DFT results

Ti2WAl2 (No. 12) by PBEsol (remark: without LO-TO splitting) → top optical phonon 365 cm-1
HfFeBC (P4/nmm) by MACE-MPA-0 (machine-learned potential) (remark: not the ground state) → volume 10.5 Å³/atom
K2UO4 (No. 139) by r2SCAN+rVV10+SOC → volume 17.4 Å³/atom; vs experimental value: volume 17.62 Å³/atom (diffraction)
IrCoNi2Al4 (No. 8) by r2SCAN → net moment 0.17 μB/atom